Compound, Space group, Case, Method, Remark, Result, observed
PaP2, "P4/nmm, #129", "neutral V(Pa), 24-atom host supercell", TPSS, -, density of states within about 0.4 eV of the Fermi energy 0.586 states/eV per atom, -
L21 ErAg2In, -, "(1 1 0) slab, film thickness 4.9 Å", r2SCAN+SOC, -, density of states within about 0.2 eV of the Fermi energy 1.064 states/eV per atom; largest on-site spin moment 2.513 Bohr magnetons; maximum absolute m_orb over all atomic sites 1.171 Bohr magnetons, -
DyAlO3, "Pnma, #62", -, PBEsol, -, total magnetic moment per atom 1.00 μB per atom, -
Pt3S4Te2, C2/m, "neutral Te vacancy, 27-atom cell, from the pure elements", SCAN+rVV10, doubtful: it includes the strain energy of another functional's geometry, defect formation energy 2.23 eV, -
Au6In2BiSb3, Pm, -, PBEsol, -, cell volume per atom 23.0 Å³ per atom, -
Zr6RuTe2, "P31m, #157", -, PBEsol, -, density of states within about 0.4 eV of the Fermi energy 0.803 states/eV per atom, -
AlB2-type CrB2, P6/mmm, "(11-20) surface, 4.4 Å film", PBEsol, -, density of states within about 0.2 eV of the Fermi energy 0.531 states/eV per atom; spin polarization near E_F 20.96 %; largest on-site spin moment 0.410 Bohr magnetons, -
IrRhZnIn, "P-43m, #215", -, BEEF-vdW, doubtful, density of states within about 0.4 eV of the Fermi energy 0.393 states/eV per atom, -
MoRh2Cu, "I4/mmm, #139", "(1 0 0) slab, film thickness 7.7 Å", r2SCAN, -, mean NN distance 2.584 Å; z_max − z_min of the slab's atomic positions 5.795 Å; min. internuclear distance 2.537 Å, -
reidite (ZrSiO4), -, "Mg(Zr), 1/8 substitution", SCAN+rVV10, -, theoretical width of the largest electronic gap close to E_F 4.491 eV; theoretical HOMO-LUMO energy gap ΔE_HL 0.000 eV, undoped ZrSiO4 (I41/amd): band gap 7.1 eV (estimate from synchrotron-excited luminescence spectra)
La3GeN, C2/m, "neutral La vacancy (13-fold site), 30-atom cell, from the pure elements", r2SCAN+SOC, doubtful: it includes the strain energy of another functional's geometry, defect formation energy 0.60 eV, -
BaI2O6, "C2/c, #15", "(0 1 0) slab, film thickness 7.9 Å", r2SCAN, -, valence band maximum below the vacuum level 6.92 eV, -
MgCd2Se3, "P-3m1, #164", "(11-20) slab, film thickness 7.9 Å", r2SCAN, -, "theoretical direct gap E_g,dir 0.754 eV", -
SnGe2As4, "P-42m, #111", -, optPBE-vdW, -, theoretical HOMO-LUMO energy gap ΔE_HL 0.132 eV, -
V3Cr5, "P4/mmm, #123", "neutral Vac(Cr) (next to 9 Cr and 5 V), Cr-rich environment, 32 atoms per supercell", r2SCAN+rVV10, -, defect formation energy 3.45 eV, -
ZrRhCuIn, "F-43m, #216", "(1 1 0) slab, film thickness 4.5 Å", r2SCAN+D3(BJ), -, surface formation energy 1.86 J/m^2, -